## vanadium boride V₃B₄ (space group Immm, #71)
DFT-r2SCAN results
average volume per atom: 8.4 Å^3/atom
experiment: volume 8.52 Å³/atom (diffraction)

## potassium tantalum ruthenium telluride KTa₂RuTe₃ (space group P2₁/m, #11)
r2SCAN, from the Fermi surface results
mean plasma energy ħω_p: 1.53 eV